Calculated properties

monoclinic CuAgGaAlTe<sub>4</sub> (C2) was studied in HSE06, where its volume equals 29.2 Å^3/atom. Cr2Ag2SbS6 (C2/m) was studied in MACE-MPA-0 (machine-learned potential), where its volume equals 22.7 Å^3/atom. Within MACE-MPA-0 (machine-learned potential), Ta8VMo (Cm) is found to have a volume of 17.5 Å^3/atom. tetragonal Hf<sub>2</sub>ZrC<sub>3</sub> (I4/mmm) was studied in MACE-MPA-0 (machine-learned potential), where its volume equals 12.8 Å^3/atom. In5PAs4 (I4/mmm) was studied in PET-MAD-S 1.6 (machine-learned potential), where its volume equals 22.5 Å^3/atom. monoclinic NbTeS (P2/m) was studied in r²SCAN+D3(BJ), where its volume equals 23.1 Å^3/atom. Experimentally, AlN (P63mc) has a volume of 10.43 Å³/atom (diffraction). AlN (F-43m) was studied in PBEsol, where its volume equals 10.5 Å^3/atom. hexagonal MoNiAs (P-62m) was studied in PBEsol, where its volume equals 13.2 Å^3/atom. tetragonal Pd<sub>2</sub>Ag<sub>2</sub>Al (I4/mmm) was studied in EAM (force field) (remark: doubtful: it relaxed to a cell whose proportions differ from the given one's by over 8%), where its volume equals 15.9 Å^3/atom. Within PBEsol, trigonal Pt<sub>7</sub>Zn<sub>2</sub> (P-31m) is found to have a volume of 14.6 Å^3/atom. Co2PtAl4 (C2/m) was studied in PBEsol, where its volume equals 13.4 Å^3/atom. cubic Ti<sub>2</sub>CoCu (Fm-3m) was studied in PBEsol, where its volume equals 13.3 Å^3/atom. tetragonal Ag<sub>4</sub>TeO<sub>5</sub> (I4/m) was studied in PBEsol, where its volume equals 13.4 Å^3/atom. Within PBEsol, orthorhombic Fe<sub>5</sub>As (Cmmm) is found to have a volume of 11.2 Å^3/atom. hexagonal Hf<sub>6</sub>CrPb<sub>2</sub> (P-62m) was studied in OFR2, where its volume equals 21.0 Å^3/atom. Within PBEsol, tetragonal SnTiO<sub>3</sub> (P4mm) is found to have a volume of 12.9 Å^3/atom. Within PBE0, BeZnCuGaSe4 (I-4) is found to have a volume of 20.9 Å^3/atom. Within MACE-MPA-0 (machine-learned potential), orthorhombic TiSnSi<sub>2</sub>O<sub>8</sub> (Pmmm) is found to have a volume of 9.9 Å^3/atom. orthorhombic La<sub>3</sub>B<sub>2</sub>N<sub>4</sub> (Immm) was studied in r²SCAN+SOC, where its volume equals 14.2 Å^3/atom. Within MACE-MPA-0 (machine-learned potential), monoclinic Ir<sub>2</sub>Co (C2/m) is found to have a volume of 13.4 Å^3/atom. Ti5SiCN3 (Imm2) was studied in PET-MAD-S 1.6 (machine-learned potential), where its volume equals 10.9 Å^3/atom. Within HSE06, Mg3SeTe2 (Cc) is found to have a volume of 31.1 Å^3/atom. trigonal CrGa<sub>2</sub>S<sub>4</sub> (P-3m1) was studied in rVV10, where its volume equals 20.8 Å^3/atom. Measurements on ErTiGe (P4/nmm) find a volume of 20.22 Å³/atom (diffraction). ErTiGe (P4/nmm) was studied in LDA+U, where its volume equals 20.3 Å^3/atom.